Calculations on hexagonal Zr$_3$CoNi$_2$Ga$_3$ (P$\bar{6}$2m) with PBEsol yield a density of states within about 0.2 eV of the Fermi energy of 0.663 states/eV per atom.

With r2SCAN, we obtain for cubic ScNi$_4$Ga (F$\bar{4}$3m) a density of 7.709 g/cm³, a nearest-neighbor distance averaged over all atoms of 2.496 angstrom, a cell length a of 6.703 angstrom and a Ga-site bond length averaged over the 16 nearest neighbours of 2.808 angstrom.

Calculations on NiAs-type AlAs (P6$_3$/mmc) (+1.2% biaxial strain in the (0001) plane) with optB88-vdW yield a V/N of 19.5 A^3/atom. When unstrained AlAs (F-43m) is measured, the volume is 22.67 Å³/atom (diffraction).

With r2SCAN+D3(BJ)-ATM, we obtain for triclinic Sb$_4$O$_7$ (P$\bar{1}$) (remark: without LO-TO splitting) an ω$_{max}$(Γ) of 779 1/cm.

Calculations on hexagonal SrSiTeO$_6$ (P$\bar{6}$c2) with PBEsol yield an electron effective mass m* of 0.54 m0.

Calculations on Ni2Co3 (I4/mmm) with EAM (force field) yield a lowest zone-center optical phonon frequency (negative if imaginary) of 167.8 1/cm.

Calculations on monoclinic CsKAuSb (P2$_1$/m) (at 2 GPa) with PET-OMAD-S+D3(BJ) (machine-learned potential) yield a V/N of 30.6 A^3/atom.

With EAM (force field), we obtain for tetragonal Ag$_3$Cu (I4/mmm) a bulk modulus B of 118 GPa.

With HSE06, we obtain for KGeP (R3m) a computed minimum direct band gap of 1.751 eV.

Calculations on orthorhombic CoB (Pnma) (+0.8% biaxial strain in the (001) plane) with MACE-MPA-0 (machine-learned potential) yield a lowest zone-center optical phonon frequency (negative if imaginary) of 168.0 1/cm.

Calculations on tetragonal GaPO$_4$ (I$\bar{4}$) (+1.5% uniaxial strain along [110]) with HSE06+BSE yield a binding energy of the lowest zero-momentum exciton of 1.411 eV, an energy of the lowest optically active exciton of 6.111 eV and a n(589 nm) with excitonic effects of 1.605. In experiments on unstrained GaPO4 (quartz type, P3121), the refractive index is 1.603 (at 589 nm).

With r2SCAN, we obtain for TiGeSi (Cmmm) (on the lattice of WGeSi) a nearest-neighbor distance averaged over all atoms of 2.628 angstrom and a Ti-site bond length averaged over the 10 nearest neighbours of 2.666 angstrom.